Computed values

We ran GGA-PBE on LaYAl2O6 [I-42m] (+1.5% (001) biaxial strain) and found that its V/N is 11.0 A^3/atom.
We ran GGA-PBEsol on gamma-P3N5 [Imm2] (ε_biax = +2.4% in the (001) plane, all other strains zero) and found that its min. optical phonon freq. at Γ (imag. as negative) is 227.9 1/cm, its average ε_∞ is 5.380 and its zero-frequency electronic refractive index (directional average) is 2.319.
When Cs2TiWCl6 [P-3m1] is calculated with GGA-PBE, the crystal density is 4.179 g/cc, the average nearest-neighbour interatomic distance is 2.722 Å, the unit-cell edge length a is 7.892 Å, the cell parameter along the c axis is 5.233 Å and the ⟨d_NN⟩ (Cl site, 2-fold coordination) is 2.532 Å.
When Fe2MnPtB4 [Pm] is calculated with MACE-MPA-0 (machine-learned potential), the E_form is -0.23 eV/atom.
We ran GGA-PBE on HfPtSi2 [Pmma] and found that its unit-cell edge length a is 7.405 Å, its cell length b is 3.660 Å, its cell parameter along the c axis is 4.858 Å, its crystal density is 10.84 g/cc and its average nearest-neighbour interatomic distance is 2.577 Å.
We ran PET-OMat-S (machine-learned potential) on Au4AgPdSn6 [P3m1] and found that its polycrystalline shear modulus in the Voigt-Reuss-Hill approximation is 15.81 GPa, its Hill Young's modulus E_H is 44.04 GPa, its C11 is 81.13 GPa, its C12 is 65.34 GPa, its C13 is 52.07 GPa and its C33 is 119.9 GPa.
Measurements on CuO (C2/c) find a volume of 10.13 Å³/atom (diffraction). We ran GGA-PBEsol on CuO [P42/mmc] and found that its V/N is 10.7 A^3/atom.
When a 2D form of PbSnS2 (biaxially strained in plane by -0.75%) is calculated with HSE06@PBE (remark: doubtful), the EA is 3.14 eV.